Within PET-MAD-S 1.6 (machine-learned potential), Sr₄AuZn₃ (Pmm2) is found to have a bulk modulus of 30 GPa. Hf3V4N7 (C2/m) was studied in DFT-PBEsol, where its bulk modulus equals 267 GPa. Within rigid-ion Morse (force field), zirconium germanate (I-4m2) (remark: doubtful: it relaxed to a cell whose proportions differ from the given one's by over 8%) is found to have a bulk modulus of 217 GPa. Experiment gives ZrGeO4 (I41/a) a bulk modulus of 238 GPa (high-pressure angle-dispersive powder X-ray diffraction). NiMoSb2 (P63/mmc) was studied in DFT-PBEsol, where its bulk modulus equals 143 GPa. lithium orthoantimonate (P-43n) was studied in MACE-MPA-0 (machine-learned potential), where its bulk modulus equals 50 GPa. Ag5Ni3 (P2/m) was studied in MACE-MPA-0 (machine-learned potential), where its bulk modulus equals 106 GPa. Within PET-OMat-S (machine-learned potential), Mn3NbZn8 (P3m1) is found to have a bulk modulus of 89 GPa. Within PET-OMat-S (machine-learned potential), Hf8Zn (I4/mmm) is found to have a bulk modulus of 94 GPa. Within PET-OMat-S (machine-learned potential), ordered Hf₁.₅Zr₂.₅Zn (Amm2) is found to have a bulk modulus of 93 GPa. Within SG4, rock-salt indium monoselenide (Fm-3m) (1.5 GPa) is found to have a bulk modulus of 68 GPa. In the lab, InSe (rock-salt, Fm-3m) shows a bulk modulus of 51.2 GPa (high-pressure phase, equation of state extrapolated to zero pressure, powder XRD). Within MACE-MPA-0 (machine-learned potential), silver zinc tin sulfide (Ama2) is found to have a bulk modulus of 51 GPa. Ba₂SrGaO (P4/mmm) was studied in DFT-r2SCAN, where its bulk modulus equals 37 GPa.